Computed values

revTPSS predicts that Ba₂NbSnO₆ (space group P4/mmm, tetragonal) (-0.8% biaxial strain in the (110) plane) (remark: doubtful) has a density of states within about 0.2 eV of the Fermi level of 0.165 states/eV per atom.
In experiments on ZnSe0.5Te0.5 (alloy, F-43m), the band gap is 2.12 eV. LDA predicts that Zn2SeTe (space group P3m1) has a calculated band gap of 0.24 eV.
PBE0@PBE gives ordered In₀.₇₅Ga₀.₂₅Se₀.₇₅S₀.₂₅ (space group P3m1, trigonal) (+2.4% uniaxial strain along [11-20]) a calculated smallest direct gap of 1.530 eV.
In the lab, InN (P63mc) shows a volume of 15.39 Å³/atom (diffraction). r2SCAN gives InN (space group F-43m) a volume of 15.7 Å³/atom.
PBEsol predicts that a two-dimensional structure of ReTe₂ (on the lattice of WTe2) has a density of states within about 0.2 eV of the Fermi level of 0.810 states/eV per atom, a spin polarisation near the Fermi level of 61.36 % and a largest spin moment on one atom of 0.831 μB.
When Si3N4 (Fd-3m) is measured, the band gap is 4.85 eV (powder, soft X-ray emission and absorption). PBE gives β-Si₃N₄ (space group P6₃/m, hexagonal) a calculated smallest direct gap of 4.446 eV.
HSE06@PBE gives a two-dimensional structure of ordered SnS₀.₅Se₀.₅ (+3.2% uniaxial strain in its plane, at right angles to a shortest lattice vector) an electron affinity of 3.25 eV.
LDA gives 2H-WSe₂ an electron effective mass of 0.43 m_e.
Experimentally, unstrained ZrO2 (phase not stated) has a band gap of 5.8 eV (indirect). B3LYP gives anatase-type ZrO2 (space group I41/amd) (+2% biaxial strain in the (001) plane, other dimensions held) a calculated band gap of 5.67 eV.
LDA predicts that Pb3MgS4 (space group R-3m) (remark: doubtful: the gap is so narrow that the bands may be inverted) has an electron effective mass of 0.26 m_e.
SevenNet-l3i5 (machine-learned potential) gives YScTa₂O₈ (space group P2, monoclinic) a bulk modulus of 144 GPa.
PBEsol predicts that Cd5Sn (space group R32) (+2% biaxial strain in the (0001) plane) has a strain normal to the (0001) plane of -2.122 %.